Simulation summary

PET-MAD-S 1.6 (machine-learned potential) predicts that Si₈CGe₇ (space group Amm2) (ε_[100] = +2%, uniaxial) has a volume of 19.9 Å³/atom. In the lab, SiI4 (Pa-3) shows a volume of 42.98 Å³/atom (diffraction). LDA gives SiI₄ (space group P-43m) a volume of 40.5 Å³/atom. PBE gives GaTiTaO₆ (space group P4₂nm) (under 7.5 GPa pressure) a volume of 10.7 Å³/atom. PBEsol gives HfTiN (space group Pm) a volume of 13.5 Å³/atom. When unstrained In (I4/mmm) is measured, the volume is 26.14 Å³/atom (diffraction). PET-MAD-S 1.6 (machine-learned potential) predicts that In (space group I4/mmm) (+3.6% biaxial strain in the (001) plane) has a volume of 26.6 Å³/atom. revTPSS gives AsTe (space group Fm-3m) (+1% (001) biaxial strain) a volume of 25.7 Å³/atom. PET-OMat-S (machine-learned potential) predicts that Au₄NBr (space group P-43m) has a volume of 23.4 Å³/atom. GFN1-xTB (tight binding) predicts that ZrMoS₅ (space group Pm) has a volume of 25.2 Å³/atom. rev-vdW-DF2 gives CrTaTe₄ (space group P2/m) a volume of 26.6 Å³/atom. PBE+D3(BJ) predicts that TiReSe₄ (space group P-6m2) has a volume of 20.2 Å³/atom. PBE gives Mn₂HfSi₂ (space group Pbcm) a volume of 13.6 Å³/atom. MACE-MPA-0 (machine-learned potential) gives multilayer Ti₃C₂ MXene a volume of 12.6 Å³/atom. MACE-MPA-0 (machine-learned potential) gives Ag₂GaAlO₄ (space group P-3m1) a volume of 12.0 Å³/atom. PBE predicts that CuAu-I Ga₀.₅Al₀.₅As has a volume of 23.6 Å³/atom. rev-vdW-DF2 predicts that MoSeTe (space group P6₃mc) has a volume of 22.8 Å³/atom. In the lab, unstrained SiO2 (P3221) shows a volume of 12.56 Å³/atom (diffraction). Vashishta (force field) predicts that low quartz (SiO₂) (ε_[11-20] = +1%, uniaxial) has a volume of 12.7 Å³/atom.